{"compound": "LaB3O6", "space_group": "C2/c", "method": "hybrid DFT (HSE06)", "mean atomic volume [Å³ per atom]": 11, "measured": "volume 10.53 Å³/atom (diffraction)"}
{"compound": "hcp Zn", "space_group": "P6₃/mmc", "method": "r²SCAN+rVV10", "theoretical density [g/cm3]": 7.71, "signed distance to the hull of all other phases (positive above) [meV per atom]": 0, "energy of cohesion [eV atom⁻¹]": 1.68, "N(EF) [per eV per atom]": 0.18, "measured": "density 7.134 g/cm³ (hexagonal close packed, 298 K, X-ray density), cohesive energy 31 kcal/mol (298 K)"}
{"compound": "Ag4TeSe5", "space_group": "I4/m", "method": "r²SCAN+rVV10", "theoretical density [g/cm3]": 7.38, "signed distance to the hull of all other phases (positive above) [meV per atom]": 4, "energy of cohesion [eV atom⁻¹]": 2.96, "N(EF) [per eV per atom]": 0.44}
{"compound": "L12 TaCo₃", "method": "OFR2", "net magnetic moment μ [μB/atom]": 0.0}
{"compound": "SrCa₃O₄", "space_group": "Pm3̄m", "method": "TDDFT on the F centre (PBE0, in an embedded cluster)", "mean F-center absorption energy (TDDFT) [eV]": 3.65, "lowest F-center absorption energy (TDDFT) [eV]": 3.65, "F-band splitting from TDDFT [eV]": 0.00}
{"compound": "mullite-type Bi₂Al₄O₉", "method": "hybrid DFT (HSE06)", "mean atomic volume [Å³ per atom]": 12, "measured": "volume 11.91 Å³/atom (300 K, diffraction)"}
{"compound": "NbCoRu", "space_group": "P6₃/mmc", "method": "DFT (r2SCAN)", "bulk elastic modulus [GPa]": 249}
{"compound": "Ca₄NCl₅", "space_group": "C2/m", "method": "derived from HSE06, and from the study of self-trapping (r²SCAN+rVV10, with the carrier's self-interaction removed), with any spin-orbit correction", "calculated separation of the self-trapped hole level from the CBM (any SOC correction included in the gap) [eV]": 2.34}